Simulation summary

MnP-type TeZr (Pnma); PET-MAD-S 1.6 (machine-learned potential); volume 24.9 Å³/atom; vs experiment: volume 24.20 Å³/atom (293 K, diffraction)
WGeSi (C2/m); DFT-PBEsol; volume 14.2 Å³/atom
monoclinic AlNbO4 (C2/m); LAK; volume 11.9 Å³/atom
Al8NAs4Sb3 (P3m1), at 1.5 GPa; DFT-PBEsol; volume 23.0 Å³/atom